DFT results

| formula | symmetry | measured | method | shear modulus of elasticity [GPa] | Young modulus [GPa] | Poisson's ratio σ | theoretical density [g cm⁻³] | bulk modulus [GPa] | elastic anisotropy (universal index) |
|---|---|---|---|---|---|---|---|---|---|
| AgIn3P2Te2 | P-4m2 | - | r²SCAN+rVV10 | 20.0 | 53.6 | 0.34 | 5.47 | 56.0 | 0.52 |
| monoclinic Ca2 P2 S6 | P2₁/c | - | r2SCAN | 20.0 | 50.9 | 0.27 | 2.50 | 36.9 | 0.29 |
| monoclinic Au11 Ga1 Sr1 | C2/m | - | r2SCAN | 18.6 | 52.8 | 0.42 | 15.5 | 109 | 1.9 |
| monoclinic Ag1 Cu7 | C2/m | - | r2SCAN | 51.6 | 139 | 0.35 | 9.39 | 152 | 1.7 |
| monoclinic Hf2 N2 Ti1 | C2/m | - | r2SCAN | 133 | 331 | 0.25 | 11 | 218 | 0.13 |
| Zr6As2O | C2/m | - | r2SCAN | 67.2 | 174 | 0.29 | 7.11 | 141 | 0.38 |
| monoclinic CoGe | - | density 8.24 g/cm³ (Ni3Sn4 type, pycnometric) | r2SCAN | 95.7 | 241 | 0.26 | 8.42 | 164 | 0.36 |
| CrFe4Rh | F-43m | - | r2SCAN | 90.3 | 228 | 0.26 | 8.23 | 162 | 0.41 |
| orthorhombic Mg1 O1 Zr3 | Cmcm | - | r2SCAN | 67.7 | 168 | 0.24 | 5.63 | 107 | 0.12 |
| NiSnF4 | P-1 | - | r²SCAN+U | 31.5 | 74.2 | 0.18 | 5.24 | 35.9 | 0.65 |
| orthorhombic S1 Sn1 | P2₁2₁2₁ | S1 Sn1 (Pnma): shear modulus 14.5 GPa (ultrasonic pulse echo), Young's modulus 39.6 GPa (ultrasonic pulse echo), Poisson's ratio 0.37 (ultrasonic pulse echo), bulk modulus 36.6 GPa (synchrotron powder XRD under pressure); S1 Sn1 (orthorhombic, Pnma): density 5.2 g/cm³ | r²SCAN+rVV10 | 12.2 | 31.1 | 0.28 | 4.94 | 22.7 | 5.2 |
| orthorhombic Al11 Ca3 | Immm | - | r2SCAN | 33.6 | 85.5 | 0.27 | 2.45 | 62.1 | 0.12 |
| tetragonal B2 Rh5 Sc2 Ti1 | P4/mbm | - | r2SCAN | 107 | 274 | 0.29 | 8.36 | 215 | 0.03 |
| cubic Al1 Fe1 Mn1 W1 | F4̄3m | - | r2SCAN | 165 | 409 | 0.24 | 10.9 | 266 | 0.00 |
| SrAg6Si2 | P4/mmm | - | r2SCAN | 32.9 | 87.4 | 0.33 | 7.69 | 85.7 | 1.2 |
| Ti4MoFe3 | P4/mmm | - | r2SCAN | 83.2 | 219 | 0.32 | 7.01 | 197 | 0.19 |
| orthorhombic B3 Ba3 Cl1 O9 Pb2 | C222₁ | - | r2SCAN | 24.3 | 63.5 | 0.31 | 5.74 | 54.0 | 0.31 |
| monoclinic Au2 Co1 La4 | C2/m | - | r2SCAN | 11.9 | 32.9 | 0.38 | 8.28 | 44.6 | 1.5 |
| YScAsTe | R3m | - | r²SCAN+rVV10 | 50.6 | 125 | 0.23 | 5.66 | 77.4 | 0.17 |
| cubic Al1 Cr2 Se4 | Fd3̄m | - | r2SCAN | 27.8 | 74.4 | 0.34 | 4.96 | 75.1 | 1.2 |
| Sr2FeN2 | P-1 | - | r2SCAN | 33.4 | 87.1 | 0.30 | 4.65 | 73.5 | 0.34 |
| HfZr3Co4 | Pmmm | - | r2SCAN | 71.4 | 182 | 0.28 | 8.72 | 137 | 0.01 |
| orthorhombic Ba1 Mg2 P2 | Fddd | - | r²SCAN+rVV10 | 20.2 | 53.8 | 0.33 | 3.27 | 53.7 | 4.6 |
| trigonal Ba1 O8 V2 Zr1 | P3̄m1 | - | r2SCAN | 29.7 | 78.1 | 0.31 | 3.80 | 68.3 | 0.93 |
| tetragonal Eu1 K1 Na1 O5 Ta1 | P4/nmm | - | r2SCAN | 42.1 | 108 | 0.28 | 5.95 | 81.7 | 0.66 |
| tetragonal Ir4 Ti1 Zn3 | I4/mmm | - | r2SCAN | 107 | 279 | 0.31 | 15.3 | 241 | 0.38 |
| monoclinic C3 S6 Sc1 Ta6 | C2/m | - | r2SCAN | 82.0 | 202 | 0.23 | 8.84 | 123 | 0.22 |
| tetragonal La2 Mg1 Pd4 Si3 | P4̄m2 | - | r2SCAN | 39.0 | 105 | 0.35 | 7.13 | 114 | 0.82 |
| orthorhombic Rh2 Sc3 Y1 | Pmc2₁ | - | r2SCAN | 14.7 | 41.8 | 0.42 | 5.66 | 85.2 | 0.62 |
| orthorhombic Au2 Y3 Zn9 | Immm | - | r2SCAN | 42.8 | 111 | 0.30 | 8.33 | 93.7 | 0.41 |
| SrLa5Se6 | C2/m | - | r²SCAN+rVV10 | 35.9 | 92.2 | 0.28 | 6.13 | 70.6 | 2.7 |
| orthorhombic Ca1 Cu1 Mg3 | Cmmm | - | r2SCAN | 22.6 | 57.2 | 0.26 | 2.55 | 40.1 | 1.9 |